{"formula": "WSeTe", "sg": "No. 186", "xc": "rev-vdW-DF2", "hole mass (harmonic mean over directions) [m_e]": 1.023}
{"formula": "Li4GeSiS6", "sg": "Cm", "case": "(010) surface, 5.9 Å film", "xc": "HSEsol", "calculated band gap [eV]": 3.5}
{"formula": "ZrTiSi₂", "sg": "No. 31", "case": "V_Zr⁰ defect, supercell of 32 atoms", "xc": "GGA-PBEsol", "density of states within about 0.4 eV of the Fermi level [states/eV per atom]": 0.469}
{"formula": "Li₄Rh₂ZnPb", "sg": "No. 160", "case": "V_Li⁰ defect (site 4 of 4), supercell of 32 atoms", "xc": "GGA-PBEsol", "mean outward shift of the defect site's first shell of neighbours [Å]": -0.063, "largest shift of a host atom [Å]": 0.275}
{"formula": "Ni", "sg": "Fm-3m", "case": "(111) surface, 8.1 Å film", "xc": "GGA-PBE", "work function [eV]": 5.1, "measured": "work function 5.35 eV (fcc, (111) face)"}
{"formula": "Bi₂BrI₅", "sg": "No. 8", "xc": "PBE+D3(BJ)", "lowest optical phonon at the zone centre (negative if imaginary) [cm⁻¹]": 32.29}
{"formula": "NaLiGa₈", "sg": "No. 12", "case": "Liᵢ⁰ defect, relative to the pure elements, supercell of 30 atoms", "xc": "r2SCAN+D4", "formation energy [eV]": -0.1}
{"formula": "La₁₂AlGaAs₂", "sg": "No. 139", "xc": "GGA-PBE", "calculated band gap [eV]": 0.0}